DFT results

* TaBiSr2O6 (No. 25): revPBE volume 18.1 Å³/atom
* Ga3InSb4 (No. 6), -4.5% uniaxial strain along [001], other dimensions held: PBEsol calculated band gap 0.00 eV; vs experiment: unstrained Ga0.75In0.25Sb (alloy, F-43m): band gap = 0.5 eV (polycrystal, 300 K, electrical and optical)
* Nb4TiC2N3 (No. 166), at 5 GPa: PBE calculated band gap 0.00 eV
* Al3InP2As2 (No. 6), +2.4% biaxial strain in the (001) plane: PBE calculated smallest direct gap 1.108 eV
* Sn2GeC5 (No. 156): r2SCAN (remark: doubtful: it includes the strain energy of another functional's geometry) energy of formation 1.19 eV/atom
* NiCo2FeB2 (No. 42), -3% biaxial strain in the (100) plane: TPSS density of states within about 0.2 eV of the Fermi level 0.868 states/eV per atom, spin polarisation near the Fermi level -46.44 %, largest spin moment on one atom 1.932 μB, energy relative to the unstrained cell 20.46 meV/atom, mean in-plane stress, positive in tension -12.93 GPa
* hexagonal lithium phosphide, +3% biaxial strain in the (0001) plane, other dimensions held: CHGNet 0.3.0 (machine-learned potential) (remark: without LO-TO splitting) top optical phonon 456 cm-1
* WSeTe (P63mc): LDA calculated smallest direct gap 1.369 eV
* V2GeSn (No. 156): PET-OMat-S (machine-learned potential) elastic constant C11 70.20 GPa, elastic constant C12 103.7 GPa, elastic constant C13 72.24 GPa, elastic constant C33 240.5 GPa, elastic constant C44 57.85 GPa
* CdFeO2 (P4/mmm): PBEsol elastic constant C12 152.3 GPa, elastic constant C13 129.6 GPa, elastic constant C33 203.6 GPa, elastic constant C44 39.83 GPa, largest spin moment on one atom 3.623 μB, Poisson's ratio (Hill average) 0.381
* GaInS2, atomically thin sheet: HSE06 calculated band gap 3.09 eV
* Ta2NbSi6 (No. 21): rev-vdW-DF2 (remark: doubtful: it includes the strain energy of another functional's geometry) energy of formation -0.49 eV/atom
* InScO3 (No. 194), on the lattice of ScGaO3: PBE0 calculated smallest direct gap 5.542 eV
* NbLa3O7 (No. 63), +2.4% uniaxial strain along [100]: r2SCAN lattice constant a 11.45 Å, lattice constant b 7.480 Å, lattice constant c 7.710 Å, density 6.252 g/cm³, mean distance to the nearest neighbour 2.163 Å, shortest distance from O to its first shell of neighbours 1.995 Å; vs experiment: NbLa3O7 (Cmcm): a = 11.176, b = 7.639, c = 7.761 Å (polycrystal, X-ray diffraction, on the paper's own axes)
* Sb2TaNbS8, atomically thin sheet, +1% biaxial strain in its plane: PET-OMAD-S (machine-learned potential) energy relative to the unstrained cell 1.800 meV/atom, mean in-plane stress, positive in tension 0.737 N/m
* Sn2GeSiO8 (P2/m): r2SCAN+D3(BJ) bulk modulus 248 GPa